Simulation summary

We ran r2SCAN on MgSn(BO3)2 (R-3) and found that its volume is 9.6 Å³/atom. Experiment gives it a volume of 9.55 Å³/atom (diffraction).

When LaSb2Se (Cmcm, orthorhombic) is calculated with rev-vdW-DF2, the volume is 29.3 Å³/atom.

When Bi6Sr13O4 (P4mm, tetragonal) is calculated with r2SCAN, the volume is 30.8 Å³/atom.

We ran PBEsol on LaAgPd5ThS8 (Pmm2) and found that its volume is 18.9 Å³/atom.

When IrTi (Pm-3m, cubic) is calculated with r2SCAN, the volume is 15.0 Å³/atom. Experiment gives IrTi (P4/mmm) a volume of 15.21 Å³/atom (diffraction).

We ran vdW-DF-cx on Sc4O6H2Se (R-3m, rhombohedral) and found that its volume is 11.3 Å³/atom.

We ran r²SCAN+rVV10 on Ba4Li3CsSb3 (P-6m2, hexagonal) and found that its volume is 41.0 Å³/atom.

When InSe2 (C2/m, monoclinic) is calculated with r²SCAN+rVV10, the volume is 26.2 Å³/atom.